Crystal  Space group  Theory  Cell volume per atom [A^3/atom]  experiment
Hf₃Zr₅O₁₅ (hafnium zirconium oxide)  Fmm2  r2SCAN meta-GGA  11.6  -
Cs₂GeTe₃  C2/m  r2SCAN meta-GGA  49.0  -
Na₂Li₆Ti₁₂B₃₂Cl  R3̄m  r2SCAN meta-GGA  10.0  -
NbPt  Pmmm  r2SCAN meta-GGA  16.5  -
KBa₂BiI₂ (potassium barium bismuth iodide)  R3̄m  r²SCAN+rVV10  45.8  -
LaYZr2S6  P21/m  r2SCAN meta-GGA  21.9  -
Ca₂AgIO₆  Pnnm  HSE06 hybrid DFT  14.1  -
LiCo₄O₈ (lithium cobalt oxide)  F4̄3m  r2SCAN meta-GGA  9.5  -
Ti₂MnCu₂Hg₂ intermetallic  I4/mmm  r2SCAN meta-GGA  15.5  -
gold (Au)  P4₁32  r²SCAN+rVV10  17.8  Au (Fm-3m): volume = 16.88 Å³/atom (293 K, diffraction)
PbSi31  I-43m  r2SCAN meta-GGA  20.6  -
Li₂InRhF₈ (lithium indium rhodium fluoride)  P2₁2₁2  r2SCAN meta-GGA  11.0  -
Ni3As2  Pnma  GGA-PBEsol  12.8  -
LiNi₃O₄ (lithium nickel oxide)  Pm3̄m  r2SCAN meta-GGA  8.5  -
Sr₃LaH₉ (strontium lanthanum hydride)  P4/mmm  r2SCAN meta-GGA  14.6  -
Ba3AlO3NH2  Cmce  r²SCAN+rVV10  15.4  -
CsNb₆O₅(BO₃)₂  P3̄m1  r2SCAN meta-GGA  14.7  -
Ta₂Au₂C (tantalum gold carbide)  P3̄m1  r2SCAN meta-GGA  15.4  -
Ba₂InAlO₅ (barium indium aluminum oxide)  P4/ncc  HSE06 hybrid DFT  17.2  Ba2InAlO5 (P63/mmc): volume = 15.78 Å³/atom (diffraction)
Sc₂HfIr intermetallic  Cmcm  r2SCAN meta-GGA  20.9  -
Mn3FeCo4Bi2  I4/mmm  r2SCAN meta-GGA  15.5  -
Pb₂₆BeS₂₇ (lead beryllium sulfide)  R3m  r2SCAN meta-GGA  26.6  -
AsF5  P63/mmc  rev-vdW-DF2  15.1  volume = 15.42 Å³/atom (diffraction)
germanium monosulfide (GeS)  P3m1  r²SCAN+rVV10  22.6  GeS (Pnma): volume = 20.48 Å³/atom (diffraction)